Simulation summary

rev-vdW-DF2 run on rock-salt RbCl finished: elastic stiffness constant C33 = 43.1 GPa, elastic stiffness constant C44 = 4.6 GPa, elastic stiffness constant C66 = 4.6 GPa; vs lab value: C44 = 4.8 GPa (rocksalt)
LAK run on pyrochlore Y2Ti2O7 in Fd-3m finished: elastic stiffness constant C33 = 357 GPa, elastic stiffness constant C44 = 103 GPa, elastic stiffness constant C66 = 103 GPa; vs lab value: C44 = 97.18 GPa (single crystal, resonant ultrasound spectroscopy)
r2SCAN+rVV10 run on chalcopyrite AgGaS2 finished: elastic stiffness constant C33 = 80.7 GPa, elastic stiffness constant C44 = 19.5 GPa, elastic stiffness constant C66 = 32.5 GPa; vs lab value: C33 = 75.8 GPa (tetragonal, single crystal, 298 K), C44 = 24.9 GPa (average of published measurements), C66 = 31.4 GPa (average of published measurements)
revPBE run on chalcopyrite CuGaTe2 in I-42d finished: elastic stiffness constant C33 = 63.6 GPa, elastic stiffness constant C44 = 31.3 GPa, elastic stiffness constant C66 = 31.7 GPa
BLYP run on rock-salt LaTe finished: elastic stiffness constant C33 = 113 GPa, elastic stiffness constant C44 = 9.3 GPa, elastic stiffness constant C66 = 9.3 GPa
revPBE run on cubic perovskite CsPbCl3 finished: elastic stiffness constant C33 = 40.4 GPa, elastic stiffness constant C44 = 5.6 GPa, elastic stiffness constant C66 = 5.6 GPa; vs lab value: C44 = 5.04 GPa (by ultrasound)
BEEF-vdW run on zircon-type HoPO4 finished: elastic stiffness constant C33 = 354 GPa, elastic stiffness constant C44 = 72.5 GPa, elastic stiffness constant C66 = 18.9 GPa
PBE run on hawleyite (CdS) finished: elastic stiffness constant C33 = 66.5 GPa, elastic stiffness constant C44 = 25.8 GPa, elastic stiffness constant C66 = 25.8 GPa
RPBE run on ferroelectric NaNO2 finished: elastic stiffness constant C33 = 44.1 GPa, elastic stiffness constant C44 = 10.6 GPa, elastic stiffness constant C66 = 8.4 GPa
BLYP run on Si2ON2 in Cmc21 finished: elastic stiffness constant C33 = 328 GPa, elastic stiffness constant C44 = 135 GPa, elastic stiffness constant C66 = 74.3 GPa
PBEsol run on cubic SnTe finished: elastic stiffness constant C33 = 137 GPa, elastic stiffness constant C44 = 16.6 GPa, elastic stiffness constant C66 = 16.6 GPa; vs lab value: C44 = 9.69 GPa (298 K)
RPBE run on rock-salt ZrC finished: elastic stiffness constant C33 = 438 GPa, elastic stiffness constant C44 = 150 GPa, elastic stiffness constant C66 = 150 GPa; vs lab value: C44 = 159.3 GPa (single crystal, 298 K, carbon-deficient, ZrC0.89 to ZrC0.94)
HSEsol run on YCu2 in Imma finished: elastic stiffness constant C33 = 129 GPa, elastic stiffness constant C44 = 17.5 GPa, elastic stiffness constant C66 = 4.4 GPa
MS2 run on cubic KZnF3 finished: elastic stiffness constant C33 = 139 GPa, elastic stiffness constant C44 = 35.7 GPa, elastic stiffness constant C66 = 35.7 GPa; vs lab value: C44 = 38.1 GPa
BLYP run on wurtzite-derived BeSiN2 finished: elastic stiffness constant C33 = 493 GPa, elastic stiffness constant C44 = 158 GPa, elastic stiffness constant C66 = 184 GPa
optB88-vdW run on Ti2AlC MAX phase in P63/mmc finished: elastic stiffness constant C33 = 270 GPa, elastic stiffness constant C44 = 108 GPa, elastic stiffness constant C66 = 119 GPa
rev-vdW-DF2 run on CeSn3 in Pm-3m finished: elastic stiffness constant C33 = 91.7 GPa, elastic stiffness constant C44 = 44.8 GPa, elastic stiffness constant C66 = 44.8 GPa
optB88-vdW run on ZnSe finished: elastic stiffness constant C33 = 80.4 GPa, elastic stiffness constant C44 = 36.8 GPa, elastic stiffness constant C66 = 36.8 GPa; vs lab value: C44 = 44.05 GPa (cubic, single crystal, 298 K)
HSE06+D3 run on ZrB12 in Fm-3m finished: elastic stiffness constant C33 = 477 GPa, elastic stiffness constant C44 = 284 GPa, elastic stiffness constant C66 = 284 GPa; vs lab value: C44 = 265 GPa (low-temperature measurement)
PBE0 run on rhombohedral LaAlO3 finished: elastic stiffness constant C33 = 399 GPa, elastic stiffness constant C44 = 123 GPa, elastic stiffness constant C66 = 105 GPa; vs lab value: C33 = 411 GPa (Brillouin scattering and ultrasound), C44 = 121 GPa (Brillouin scattering and ultrasound), C66 = 93 GPa (Brillouin scattering and ultrasound)
rVV10 run on zinc-blende HgSe in F-43m finished: elastic stiffness constant C33 = 50.7 GPa, elastic stiffness constant C44 = 17.1 GPa, elastic stiffness constant C66 = 17.1 GPa; vs lab value: C44 = 23 GPa (single crystal)
HSE06 run on orthorhombic YTiO3 finished: elastic stiffness constant C33 = 296 GPa, elastic stiffness constant C44 = 67.0 GPa, elastic stiffness constant C66 = 93.6 GPa
LDA run on InN finished: elastic stiffness constant C33 = 238 GPa, elastic stiffness constant C44 = 50.2 GPa, elastic stiffness constant C66 = 56.9 GPa; vs lab value: InN (P63mc): C33 = 265 GPa (film, grazing-incidence inelastic x-ray scattering), C44 = 55 GPa (film, grazing-incidence inelastic x-ray scattering), C66 = 58 GPa (film, grazing-incidence inelastic x-ray scattering)
PBE run on alpha-WB finished: elastic stiffness constant C33 = 567 GPa, elastic stiffness constant C44 = 225 GPa, elastic stiffness constant C66 = 251 GPa
r²SCAN run on orthorhombic CrAs finished: elastic stiffness constant C33 = 148 GPa, elastic stiffness constant C44 = 98.8 GPa, elastic stiffness constant C66 = 56.6 GPa
LDA run on BiCuOSe in P4/nmm finished: elastic stiffness constant C33 = 110 GPa, elastic stiffness constant C44 = 35.2 GPa, elastic stiffness constant C66 = 48.1 GPa
r2SCANh run on fluorite UO2 finished: elastic stiffness constant C33 = 391 GPa, elastic stiffness constant C44 = 68.0 GPa, elastic stiffness constant C66 = 68.0 GPa; vs lab value: C44 = 64.1 GPa (fluorite, single crystal)
BEEF-vdW run on tetragonal zircon BiVO4 finished: elastic stiffness constant C33 = 247 GPa, elastic stiffness constant C44 = 34.6 GPa, elastic stiffness constant C66 = 10.4 GPa
SCAN run on NdB6 in Pm-3m finished: elastic stiffness constant C33 = 492 GPa, elastic stiffness constant C44 = 72.5 GPa, elastic stiffness constant C66 = 72.5 GPa; vs lab value: C44 = 59 GPa (single crystal, 200 K, ultrasonic)
vdW-DF-cx run on MgAl2O4 spinel in Fd-3m finished: elastic stiffness constant C33 = 262 GPa, elastic stiffness constant C44 = 142 GPa, elastic stiffness constant C66 = 142 GPa; vs lab value: C44 = 155 GPa (single crystal, 295 K, Brillouin scattering)
BEEF-vdW run on B2 TlBr finished: elastic stiffness constant C33 = 32.3 GPa, elastic stiffness constant C44 = 5.1 GPa, elastic stiffness constant C66 = 5.1 GPa; vs lab value: C44 = 7.57 GPa (cubic, single crystal, 298 K)
r2SCAN+D3 run on Cr3C2 in Pnma finished: elastic stiffness constant C33 = 432 GPa, elastic stiffness constant C44 = 216 GPa, elastic stiffness constant C66 = 230 GPa